Nb2AsP (Imm2, no. 44) by PET-OMat-S (machine-learned potential) -> energy of formation -0.82 eV per atom
hcp Cu by PBEsol -> density of states within about 0.4 eV of the Fermi level 0.308 states/eV per atom
Cd9TeSe8 (Cm, no. 8), pair in the close arrangement by r²SCAN -> shortest distance between the two Te atoms 4.411 Å
AgCeSb2(100) surface (P4/nmm, no. 129), 8.7 Å thick by r²SCAN (remark: doubtful: it includes the strain energy of another functional's geometry) -> surface energy 0.98 J/m²
MoTa3Se8 (Cm, no. 8) by r²SCAN -> density of states within about 0.4 eV of the Fermi level 0.533 states/eV per atom
WTiO5(100) surface (Pmn2_1, no. 31), 9.5 Å thick by r²SCAN (remark: doubtful: it includes the strain energy of another functional's geometry) -> surface energy 0.87 J/m²
Al2Ru (I4/mmm, no. 139) by PBE -> volume 14.0 Å³ per atom
NbAlO4(010) surface (Cmmm, no. 65), 9.7 Å thick by LDA -> calculated smallest direct gap 1.419 eV
SnSi3 (R-3m, no. 166), Va_Si (q = 0) (next to 1 Si and 3 Sn), calculated in a cell of 32 atoms by LAK -> density of states within about 0.4 eV of the Fermi level 0.155 states/eV per atom
ZnMgTe2(110) surface (Pmc2_1, no. 26), 11.6 Å thick by HSE06@PBE -> calculated band gap 2.72 eV
zincblende CdTe (F-43m, no. 216) by bond-order (force field) -> volume 34.1 Å³ per atom [experiment: volume 34.01 Å³/atom (diffraction)]
FeSb2, thin (010)-oriented layer, thickness ≈ 10 Å, P substituted for the outermost Sb by revPBE -> net moment 0.16 μB per atom
Ti3VSi4 (Pmmm, no. 47), Si_V (q = 0), calculated in a cell of 32 atoms by PBEsol -> density of states within about 0.4 eV of the Fermi level 0.618 states/eV per atom
Mo2W3C2P3 (P3m1, no. 156), Ta_Mo (site 2 of 2), 16.7% Ta-doped by r²SCAN -> density of states within about 0.4 eV of the Fermi level 0.329 states/eV per atom
HgCdS2 (P-4m2, no. 115), Ga_Cd, 1/8 substitution by revPBE+D3(BJ) (remark: doubtful: it includes the strain energy of another functional's geometry) -> substitution energy 0.08 eV
LiF (Fm-3m) by PBEsol -> calculated band gap 9.05 eV [experiment: band gap 14.0 eV]
AlInMgO4(11-20) surface (R3m, no. 160), 5.0 Å thick by PBE+D3(BJ) (remark: doubtful: it includes the strain energy of another functional's geometry) -> surface energy 1.61 J/m²
HfTaSe4 (C2/m) by PBE+D3(BJ) -> mean spacing of the layers 6.094 Å
rocksalt KCl (Fm-3m, no. 225) by r²SCAN -> calculated band gap 5.68 eV [experiment: band gap 8.7 eV]
SnGeS4 (P3m1, no. 156), Va_Sn (q = 0), calculated in a cell of 24 atoms by r²SCAN+D3(BJ) -> mean outward shift of the defect site's first shell of neighbours -0.245 Å, largest shift of a host atom 1.184 Å
TaYO4(100) surface (I-4m2, no. 119), 4.0 Å thick by PBE -> surface energy 0.57 J/m²
SnGeO4(001) surface (P-42_1m, no. 113), 12.2 Å thick by HSE06 -> electron affinity 5.40 eV
Al4Cd (R-3m, no. 166), Va_Al (q = 0) (next to 9 Al and 3 Cd), 35-atom supercell, Cd-rich conditions by PET-OMat-S (machine-learned potential) -> defect formation energy 0.46 eV
Ge5C3 (Cm, no. 8), As_C (site 2 of 3), 11.1% As-doped by PBEsol -> density of states within about 0.4 eV of the Fermi level 0.175 states/eV per atom